With r2SCAN+rVV10, we obtain for KCuTe₂ [P4₂/ncm] an E_f of -0.48 eV atom⁻¹.
When PtSb (P63/mmc) is measured, the formation enthalpy is -105 kJ/mol (298.15 K, direct synthesis calorimetry). Calculations on stumpflite (PtSb) with r2SCAN+rVV10 yield an E_f of -0.42 eV atom⁻¹.